{"compound": "In3Al5O12", "space_group": "Ia-3d", "method": "HSE06+D3", "cell volume per atom [Å3/atom]": 10.1}
{"compound": "WNbB", "space_group": "Cmcm", "method": "DFT-PBEsol", "rigidity modulus [GPa]": 180, "elastic modulus (E) [GPa]": 450}
{"compound": "Co6Mn5As", "space_group": "Cmmm", "method": "DFT-r2SCAN", "formation energy per atom [eV atom⁻¹]": -0.17}
{"compound": "barium metagermanate", "space_group": "P212121", "method": "harmonic phonons in HSE06 (as a correction to r²SCAN's)", "first moment of the normalized HSE06 phonon DOS [cm⁻¹]": 334, "zero-point vibrational energy calculated with HSE06 [meV per atom]": 62.1, "phonon ω_min over cell-doubling q (HSE06, < 0 if imaginary) [cm⁻¹]": 25, "highest HSE06 phonon frequency [cm⁻¹]": 847, "HSE06-calculated single-axis √⟨u²⟩ of Ba at T = 0 K [Å]": 0.0403, "HSE06 mean force constant of Ba [N/m]": 81.2}
{"compound": "calcium tellurite", "space_group": "R-3", "method": "DFT-r2SCAN", "cell volume per atom [Å3/atom]": 17.6, "experimental value": "CaTeO3 (P-1): volume 16.45 Å³/atom (275 K, diffraction)"}
{"compound": "Sc2SeS", "space_group": "R-3m", "method": "linear response in r²SCAN", "electron-phonon coupling parameter λ_el-ph": 0.49}
{"compound": "Ti2K6O7", "space_group": "P21/c", "method": "r²SCAN with the gap of HSE06, with independent particles", "film k at 532 nm": 0.00, "532 nm refractive index (RI) of the film": 1.71}
{"compound": "In2TlLi", "space_group": "Fm-3m", "method": "r²SCAN+rVV10", "ρ_calc [g cm⁻³]": 7.46, "E_hull (compound itself excluded from the hull) [meV per atom]": 159, "cohesive energy per atom [eV atom⁻¹]": 2.35, "DOS(E_F) [per eV per atom]": 0.27}